Simulation summary

When BST 50/50 (BaSrTi2O6) (space group No. 160) (-2% biaxial strain in the (0001) plane) is calculated with PBEsol+SOC, the ΔE vs. the undeformed cell is 11.56 meV/atom and the mean biaxial stress (tension positive) is -7.819 GPa.
When InGaSeTe (space group P-6m2) is calculated with PET-OMat-S+D3(BJ) (machine-learned potential) (remark: without LO-TO splitting), the highest-frequency Γ mode without LO–TO splitting is 271 cm^-1.
We ran DFT (PBE) on BaAg2O2 (space group No. 164) and found that its G_Hill is 18.36 GPa, its VRH Young's modulus is 50.52 GPa, its elastic constant C11 is 92.73 GPa, its elastic constant C12 is 42.52 GPa, its elastic constant C13 is 61.82 GPa and its elastic constant C33 is 101.4 GPa.
When manganese(IV) oxide (MnO2) (space group No. 227) (spins alternating (001) planes) is calculated with DFT (PBEsol), the V/N is 10.6 Å³ per atom. As measured, MnO2 (P42/mnm) has a volume of 9.26 Å³/atom (diffraction).
When ZnGaAlO4 (space group Imma) (+1.5% biaxial strain in the (100) plane) is calculated with DFT-LDA, the ΔE vs. the undeformed cell is 5.438 meV/atom and the mean biaxial stress (tension positive) is 5.968 GPa.
We ran DFT (PBE) on ZrTa2C3 (space group No. 12) (Immm order) and found that its electronic density of states near the Fermi level (within about 0.4 eV) is 0.292 states/eV per atom.
We ran DFT (PBE) on InGaPAs (space group No. 8) (-0.75% biaxial strain in the (001) plane) and found that its longest center-to-vertex distance in the As coordination polyhedron is 2.643 Å and its perpendicular strain ε⊥ along the (001) normal is 0.576 %.
When ZnGeN2 (space group R3m) (+0.8% biaxial strain in the (0001) plane) is calculated with PW91, the V/N is 12.2 Å³ per atom. Measurements on unstrained ZnGeN2 (Pna21) find a volume of 11.40 Å³/atom (diffraction).
We ran rev-vdW-DF2 on Ge4SSe3 (space group Pm) (+0.5% biaxial strain in the (001) plane) and found that its V/N is 23.1 Å³ per atom.
When 2H-carborundum (space group No. 186) is calculated with GW (G0W0@PBE), the theoretical energy gap is 3.14 eV. When SiC (P63mc) is measured, the band gap is 3.3 eV (2H, 298 K, indirect, approximate).
We ran DFT (PBEsol) on MnPtGa (space group P63/mmc) (-1% uniaxial strain along [1-100]) and found that its strain averaged over the two transverse directions is 0.375 %.
When GeBiSb3Te7 (space group No. 156) is calculated with PBE0@PBE (remark: doubtful: the step to a band edge, which was taken from another method's bands, may not hold here), the theoretical energy gap is 0.82 eV.